Simulation summary

Al$_3$Ga$_3$N$_4$As$_2$ (space group P3m1), +1.6% isotropic strain within the (0001) plane
functional: PBEsol
cell parameter a: 3.441 Å
unit-cell parameter c: 16.96 Å
density: 4.735 g/cc
mean distance to the closest neighbouring atom: 2.002 Å
minimum first-shell distance around As: 2.324 Å
distance from As to its farthest first-shell neighbor: 2.476 Å

ordered Cd$_{0.5}$Zn$_{0.5}$F$_2$, sheet, uniaxially strained by +1.2% along a shortest lattice vector
functional: PBEsol
cell parameter a: 3.329 Å
b-axis lattice constant: 5.730 Å
mean distance to the closest neighbouring atom: 2.081 Å
geometric thickness (center to center of the outermost atoms): 1.986 Å
minimum first-shell distance around Cd: 2.234 Å
distance from Cd to its farthest first-shell neighbor: 2.240 Å

Au$_4$GaPb (space group R3)
functional: PBEsol
cell parameter a: 5.460 Å
unit-cell parameter c: 13.58 Å
density: 15.13 g/cc
mean distance to the closest neighbouring atom: 2.777 Å
minimum first-shell distance around Ga: 2.729 Å
distance from Ga to its farthest first-shell neighbor: 2.729 Å

InGa$_3$N$_3$Sb (space group P3m1)
functional: rev-vdW-DF2
cell parameter a: 3.203 Å
unit-cell parameter c: 14.37 Å
density: 6.345 g/cc
mean distance to the closest neighbouring atom: 2.090 Å
minimum first-shell distance around In: 2.252 Å
distance from In to its farthest first-shell neighbor: 2.252 Å

Bi2RuFeO6 (space group Pmm2), +0.5% biaxial strain in the (100) plane
functional: rev-vdW-DF2
remark: doubtful
cell parameter a: 3.789 Å
b-axis lattice constant: 7.618 Å
unit-cell parameter c: 4.654 Å
density: 8.293 g/cc
mean distance to the closest neighbouring atom: 1.999 Å
minimum first-shell distance around O: 1.844 Å

ordered Hf$_{0.25}$Zr$_{0.75}$O$_2$ (space group P$\bar{4}$m2), -3% isotropic strain within the (001) plane
functional: PBE
cell parameter a: 3.506 Å
unit-cell parameter c: 10.70 Å
density: 7.326 g/cc
mean distance to the closest neighbouring atom: 2.045 Å
minimum first-shell distance around Hf: 2.037 Å
distance from Hf to its farthest first-shell neighbor: 2.037 Å

WIrO4 (space group Cmmm), -0.8% uniaxial strain along [010]
functional: LDA
cell parameter a: 6.471 Å
b-axis lattice constant: 6.575 Å
unit-cell parameter c: 3.011 Å
density: 11.41 g/cc
mean distance to the closest neighbouring atom: 1.949 Å
minimum first-shell distance around Ir: 1.976 Å

MgGeO3 (space group I4/mcm), at 5 GPa
functional: PBE
cell parameter a: 5.130 Å
unit-cell parameter c: 7.345 Å
density: 4.980 g/cc
mean distance to the closest neighbouring atom: 1.939 Å
minimum first-shell distance around Mg: 2.217 Å
distance from Mg to its farthest first-shell neighbor: 2.217 Å
lab value: MgGeO3 (ilmenite, R-3) at ambient pressure: density 4.97 g/cm³

NdOCl (neodymium oxide chloride) (space group P4/nmm)
functional: PBEsol
cell parameter a: 3.957 Å
unit-cell parameter c: 6.701 Å
density: 6.195 g/cc
mean distance to the closest neighbouring atom: 2.553 Å
minimum first-shell distance around Cl: 3.063 Å
distance from Cl to its farthest first-shell neighbor: 3.957 Å
lab value: a = 4.025, c = 6.775 Å (PbFCl type, 298 K)

PbSi$_3$C$_2$Ge$_2$ (space group Cmm2), [001] axis strained uniaxially by -2%
functional: r2SCAN
cell parameter a: 6.379 Å
b-axis lattice constant: 7.955 Å
unit-cell parameter c: 5.264 Å
density: 5.728 g/cc
mean distance to the closest neighbouring atom: 2.104 Å
minimum first-shell distance around Pb: 2.501 Å

Pb3HfNb2O9 (space group Cmmm), +2.4% biaxial strain in the (001) plane
functional: r2SCAN
cell parameter a: 5.925 Å
b-axis lattice constant: 17.68 Å
unit-cell parameter c: 4.019 Å
density: 8.914 g/cc
mean distance to the closest neighbouring atom: 2.212 Å
minimum first-shell distance around Hf: 2.010 Å

Co$_2$CuAl$_3$ (space group C2/m)
functional: PBE
cell parameter a: 11.11 Å
b-axis lattice constant: 2.739 Å
unit-cell parameter c: 5.063 Å
density: 5.697 g/cc
mean distance to the closest neighbouring atom: 2.486 Å
lattice parameter β (conventional cell): 97.01 deg

orthorhombic MnAl$_6$, +1.5% isotropic strain within the (001) plane
functional: PBE
cell parameter a: 7.638 Å
b-axis lattice constant: 6.551 Å
unit-cell parameter c: 8.753 Å
density: 3.288 g/cc
mean distance to the closest neighbouring atom: 2.515 Å
minimum first-shell distance around Al: 2.445 Å
lab value: MnAl6 (Cmcm): a = 7.552, b = 6.498, c = 8.87 Å (on the paper's own axes); unstrained MnAl6 (Cmcm): density 3.307 g/cm³ (X-ray)

TiNb$_5$C$_3$N$_3$ (space group Cm), -0.8% isotropic strain within the (010) plane
functional: PBE
cell parameter a: 13.54 Å
b-axis lattice constant: 3.148 Å
unit-cell parameter c: 6.241 Å
density: 7.573 g/cc
mean distance to the closest neighbouring atom: 2.167 Å
minimum first-shell distance around Nb: 2.118 Å

MnFeAs (space group P4/nmm), [110] axis strained uniaxially by -1.5%
functional: PBE
cell parameter a: 3.701 Å
unit-cell parameter c: 5.857 Å
density: 7.689 g/cc
mean distance to the closest neighbouring atom: 2.396 Å
minimum first-shell distance around Mn: 2.470 Å
distance from Mn to its farthest first-shell neighbor: 2.679 Å
lab value: unstrained MnFeAs (Cu2Sb type, P4/nmm): a = 3.735, c = 6.035 Å

Co3Ni5Si8 (space group Pm), -1% uniaxial strain along [001]
functional: PBE
cell parameter a: 5.211 Å
b-axis lattice constant: 3.217 Å
unit-cell parameter c: 11.47 Å
density: 6.000 g/cc
mean distance to the closest neighbouring atom: 2.279 Å
minimum first-shell distance around Co: 2.253 Å

Na$_4$SnS$_4$ (sodium orthothiostannate) (space group P$\bar{4}$2$_1$c), [110] axis strained uniaxially by +1%
functional: PBE
cell parameter a: 7.976 Å
unit-cell parameter c: 6.979 Å
density: 2.536 g/cc
mean distance to the closest neighbouring atom: 2.602 Å
minimum first-shell distance around S: 2.429 Å
distance from S to its farthest first-shell neighbor: 2.429 Å
lab value: unstrained Na4SnS4 (P-421c): a = 7.847, c = 6.958 Å (powder X-ray diffraction); unstrained Na4SnS4 (tetragonal, P-421c): density 2.64 g/cm³ (experimental density)

Hf$_2$TaNbC$_4$ (space group C2/m), -1.5% isotropic strain within the (001) plane
functional: r2SCAN
cell parameter a: 10.53 Å
b-axis lattice constant: 3.162 Å
unit-cell parameter c: 5.606 Å
density: 12.27 g/cc
mean distance to the closest neighbouring atom: 2.233 Å
minimum first-shell distance around Ta: 2.217 Å

In$_3$NAsSb (space group P3m1), external pressure of 0.5 GPa
functional: PBEsol
cell parameter a: 4.092 Å
unit-cell parameter c: 20.83 Å
density: 6.105 g/cc
mean distance to the closest neighbouring atom: 2.441 Å
minimum first-shell distance around As: 2.560 Å
distance from As to its farthest first-shell neighbor: 2.603 Å

Ir$_2$Pd (space group I4/mmm)
functional: PBEsol
cell parameter a: 2.720 Å
unit-cell parameter c: 11.55 Å
density: 19.06 g/cc
mean distance to the closest neighbouring atom: 2.667 Å
minimum first-shell distance around Pd: 2.720 Å
distance from Pd to its farthest first-shell neighbor: 2.764 Å

MgSnSSe (space group P$\bar{6}$m2), external pressure of 1.5 GPa
functional: rev-vdW-DF2
cell parameter a: 4.013 Å
unit-cell parameter c: 16.67 Å
density: 3.629 g/cc
mean distance to the closest neighbouring atom: 2.544 Å
minimum first-shell distance around Mg: 2.327 Å
distance from Mg to its farthest first-shell neighbor: 2.327 Å

MgFeNi4O8 (space group F-43m)
functional: PBE+U
cell parameter a: 8.359 Å

Ba$_2$ZrNbO$_6$ (space group P4/mmm), [001] axis strained uniaxially by -1.5%
functional: PBE
cell parameter a: 4.185 Å
unit-cell parameter c: 8.233 Å
density: 6.388 g/cc
mean distance to the closest neighbouring atom: 2.234 Å
minimum first-shell distance around O: 2.011 Å
distance from O to its farthest first-shell neighbor: 2.106 Å

α-gallium mononitride, +3% isotropic strain within the (0001) plane
functional: PBE
cell parameter a: 3.315 Å
unit-cell parameter c: 5.176 Å
density: 5.643 g/cc
mean distance to the closest neighbouring atom: 1.982 Å
minimum first-shell distance around Ga: 1.982 Å
distance from Ga to its farthest first-shell neighbor: 2.008 Å
lab value: unstrained GaN (P63mc): density 6.11 g/cm³; unstrained GaN (hexagonal, P63mc): a = 3.19, c = 5.18 Å